{"compound": "SnTiN2Cl2", "space_group": "Pmm2", "method": "PBE+D3(BJ)", "crystallographic density Dx [g/cm³]": 4.073, "average nearest-neighbor distance ⟨dNN⟩ [Å]": 2.199, "cell parameter a [Å]": 3.415, "lattice parameter b [Å]": 3.977, "c-axis length [Å]": 7.970}
{"compound": "monoclinic WPtPd2Si4", "space_group": "Pm, no. 6", "method": "GGA-PBE", "crystallographic density Dx [g/cm³]": 9.666, "average nearest-neighbor distance ⟨dNN⟩ [Å]": 2.490, "cell parameter a [Å]": 5.746, "lattice parameter b [Å]": 3.274, "c-axis length [Å]": 6.430, "β (conventional cell) [°]": 90.45}
{"compound": "rhombohedral Cd2AsBr", "space_group": "R-3m, no. 166", "method": "GGA-PBE", "crystallographic density Dx [g/cm³]": 6.071, "average nearest-neighbor distance ⟨dNN⟩ [Å]": 2.877, "cell parameter a [Å]": 4.182, "c-axis length [Å]": 20.57, "average Br-site bond length (6 nearest neighbors) [Å]": 3.168}
{"compound": "tetragonal Zn2SeTe", "space_group": "P-4m2, no. 115", "method": "GGA-PBEsol", "crystallographic density Dx [g/cm³]": 5.575, "average nearest-neighbor distance ⟨dNN⟩ [Å]": 2.507, "cell parameter a [Å]": 4.149, "c-axis length [Å]": 5.836, "average Zn-site bond length (4 nearest neighbors) [Å]": 2.538}
{"compound": "rhombohedral SnGe4Se5", "space_group": "R3m, no. 160", "method": "GGA-PBEsol", "crystallographic density Dx [g/cm³]": 5.880, "average nearest-neighbor distance ⟨dNN⟩ [Å]": 2.716, "cell parameter a [Å]": 3.970, "c-axis length [Å]": 49.91, "d_avg (Se site to first-shell neighbours) [Å]": 2.810}
{"compound": "tetragonal TmMn2B2C", "space_group": "I4/mmm, no. 139", "method": "GGA-PBE", "crystallographic density Dx [g/cm³]": 7.461, "average nearest-neighbor distance ⟨dNN⟩ [Å]": 1.886, "cell parameter a [Å]": 3.558, "c-axis length [Å]": 10.98, "average Mn-site bond length (4 nearest neighbors) [Å]": 2.186}
{"compound": "orthorhombic Ta2AsP", "space_group": "Imm2, no. 44", "method": "GGA-PBE", "crystallographic density Dx [g/cm³]": 11.58, "average nearest-neighbor distance ⟨dNN⟩ [Å]": 2.572}
{"compound": "KTiZr2O6", "space_group": "Amm2", "method": "GGA-PBEsol", "crystallographic density Dx [g/cm³]": 4.362, "average nearest-neighbor distance ⟨dNN⟩ [Å]": 2.064, "cell parameter a [Å]": 8.193, "lattice parameter b [Å]": 5.653, "c-axis length [Å]": 6.007, "average Zr-site bond length (6 nearest neighbors) [Å]": 2.094}
{"compound": "tetragonal Sr2TiZrO6", "space_group": "P4/mmm, no. 123", "method": "GGA-PBE", "crystallographic density Dx [g/cm³]": 5.107, "average nearest-neighbor distance ⟨dNN⟩ [Å]": 2.165, "cell parameter a [Å]": 5.720, "c-axis length [Å]": 4.078, "average Zr-site bond length (6 nearest neighbors) [Å]": 2.067}
{"compound": "cubic zirconium", "space_group": "Fm-3m, no. 225", "method": "GGA-PBEsol", "crystallographic density Dx [g/cm³]": 6.837, "average nearest-neighbor distance ⟨dNN⟩ [Å]": 3.153, "cell parameter a [Å]": 4.459, "minimum Zr–neighbor distance d_min [Å]": 3.153, "experimental value": "Zr (P63/mmc): density 6500 kg/m³, or 6.5 g/cm³ (343 K)"}
{"compound": "Sc2Fe3Ga", "space_group": "P63/mmc", "method": "GGA-PBE", "crystallographic density Dx [g/cm³]": 6.150, "average nearest-neighbor distance ⟨dNN⟩ [Å]": 2.584, "cell parameter a [Å]": 5.012, "c-axis length [Å]": 8.121, "average Sc-site bond length (16 nearest neighbors) [Å]": 2.958}
{"compound": "Mn3Rh2Al3", "space_group": "P-6m2", "method": "GGA-PBE", "crystallographic density Dx [g/cm³]": 6.130, "average nearest-neighbor distance ⟨dNN⟩ [Å]": 2.514, "cell parameter a [Å]": 4.249, "c-axis length [Å]": 7.822, "average Rh-site bond length (11 nearest neighbors) [Å]": 2.661}
{"compound": "cubic perovskite cesium strontium fluoride", "method": "GGA-PBEsol", "crystallographic density Dx [g/cm³]": 4.328, "average nearest-neighbor distance ⟨dNN⟩ [Å]": 2.566, "cell parameter a [Å]": 4.740, "average Sr-site bond length (6 nearest neighbors) [Å]": 2.370, "experimental value": "a = 4.75 Å"}
{"compound": "orthorhombic VNb2WC4", "space_group": "Pmm2, no. 25", "method": "GGA-PBEsol", "crystallographic density Dx [g/cm³]": 9.260, "average nearest-neighbor distance ⟨dNN⟩ [Å]": 2.187, "cell parameter a [Å]": 2.812, "lattice parameter b [Å]": 2.938, "c-axis length [Å]": 10.17, "average V-site bond length (6 nearest neighbors) [Å]": 2.157}
{"compound": "beta-quartz germania", "method": "GGA-PBEsol", "crystallographic density Dx [g/cm³]": 3.526, "cell parameter a [Å]": 5.381, "experimental value": "GeO2 (rutile, P42/mnm): density 6.2777 g/cm³ (298 K, X-ray density)"}
{"compound": "Y6GaAlN8", "space_group": "P3m1", "method": "GGA-PBEsol", "crystallographic density Dx [g/cm³]": 5.002, "average nearest-neighbor distance ⟨dNN⟩ [Å]": 2.045, "cell parameter a [Å]": 7.549, "c-axis length [Å]": 4.993, "average Y-site bond length (4 nearest neighbors) [Å]": 2.279}